MACE-MPA-0 (machine-learned potential) gives SrAl$_{2}$ZrO$_{6}$ (I-42m, No. 121) a frequency of the lowest Γ-point optical mode (negative values denote imaginary frequencies) of -240.1 1/cm.
DFT-PBEsol gives Pd$_{2}$Ni$_{2}$GeSi$_{3}$ (Pm, No. 6) a K$_{0}$ of 162 GPa.
PBE+D3(BJ) predicts that MgZn$_{3}$S$_{3}$Se (R3m, No. 160) (+1% uniaxial strain along [1-100]) has a calculated E$_{g}$ of 1.63 eV.
DFT-r2SCAN gives CdHgZn$_{2}$S$_{4}$ (P3m1, No. 156) (-3% biaxial strain in the (0001) plane) an electron effective mass m* of 0.13 m₀.
PBE+U predicts that Cs$_{4}$CdMn$_{3}$F$_{12}$ (R-3m, No. 166) has a largest local magnetic moment (spin contribution) of 4.660 μ_B.
DFT-PBE predicts that YNiO$_{3}$ (Pm-3m, No. 221) (at 3 GPa) has a mean density of states in a window of roughly ±0.2 eV centred on E$_{F}$ of 0.220 states/eV per atom.
PET-OMat-S (machine-learned potential) gives PdS$_{2}$ (Pa-3, No. 205) (on the lattice of PdSe2) an elastic stiffness c11 of -6.19 GPa, an elastic stiffness c12 of 51.34 GPa and an elastic stiffness c44 of 24.54 GPa.
PW91 gives fluorite-type SrCl2 (Fm-3m) a V/N of 29.1 Å^3/atom. When it is measured, the volume is 28.30 Å³/atom (diffraction).
HSE06@PBE gives CdZnSe2 (R3m) a calculated E$_{g}$ of 1.58 eV. Measurements on CdZnSe2 (alloy, F-43m) find a band gap of 2.1 eV (experimental value quoted from Adachi's 2009 compilation).
CHGNet 0.3.0 (machine-learned potential) gives zincblende HgO (remark: without LO-TO splitting) a maximum zone-center phonon frequency (no LO-TO splitting) of 225 1/cm.
PBE+U predicts that V2Bi2Al2O9 (Pbam) has a largest local magnetic moment (spin contribution) of 1.850 μ_B.
DFT-r2SCAN gives ordered CdTe$_{0.5}$Se$_{0.5}$ (Cm, No. 8) (+3% uniaxial strain along [010]) a lattice parameter along the a axis of 16.45 Å, a cell parameter along the b axis of 4.636 Å, a unit-cell parameter c of 7.631 Å, a density ρ of 5.557 g cm⁻³, an average nearest-neighbor distance of 2.716 Å and a min. Cd–1NN distance of 2.660 Å.
MACE-MPA-0 (machine-learned potential) gives Ni$_{3}$GeSi$_{2}$ (Pmm2, No. 25) a V/N of 12.1 Å^3/atom.
PET-OMat-S (machine-learned potential) predicts that CuO (P4$_{2}$/mmc, No. 131) (+1.5% biaxial strain in the (001) plane, other dimensions held) has a frequency of the lowest Γ-point optical mode (negative values denote imaginary frequencies) of 166.7 1/cm.
DFT-PBE gives TaP (I41md) (+2.25% shear strain between [100] and [001]) a strain-induced change in total energy of 2.653 meV atom⁻¹ and a shear stress of 2.426 GPa.
DFT-PBE gives GeO2 (Cc) (-0.75% biaxial strain in the (001) plane) a strain-induced change in total energy of 0.579 meV atom⁻¹ and an average in-plane stress (σ$_{xx}$ + σ$_{yy}$)/2 (tensile > 0) of -0.491 GPa.
DFT-r2SCAN predicts that AuCrO$_{2}$ (R-3m, No. 166) (remark: not the ground state; without LO-TO splitting) has a maximum zone-center phonon frequency (no LO-TO splitting) of 652 1/cm.
DFT-r2SCAN predicts that NiS (Fm-3m, No. 225) (-0.5% biaxial strain in the (001) plane) has a V/N of 12.9 Å^3/atom. Experiment gives unstrained NiS (R3m) a volume of 13.96 Å³/atom (diffraction).
DFT-PBEsol predicts that BaCuPbO$_{4}$ (I4mm, No. 107) (+2.25% biaxial strain in the (100) plane, other dimensions held) has a mean density of states in a window of roughly ±0.2 eV centred on E$_{F}$ of 0.428 states/eV per atom and a strain-induced change in total energy of 7.670 meV atom⁻¹.
DFT-r2SCAN gives Nb$_{3}$Ta$_{3}$PtAl (R3, No. 146) a mean density of states in a window of roughly ±0.2 eV centred on E$_{F}$ of 1.215 states/eV per atom.
DFT-HSE06 gives LaTaO$_{4}$ (P-4m2, No. 115) (on the lattice of YTaO4) a calculated E$_{g}$ of 3.03 eV.
DFT-PBE predicts that BaNaAgSnSe4 (C2) (at 1 GPa) has a frequency of the lowest Γ-point optical mode (negative values denote imaginary frequencies) of 29.85 1/cm.
WC predicts that YSc2In3N6 (P3m1) (-1% biaxial strain in the (0001) plane) has a calculated E$_{g}$ of 1.16 eV.
MACE-MPA-0 (machine-learned potential) predicts that Sr₂HfNbO₆ (#123) has a V/N of 13.9 Å^3/atom.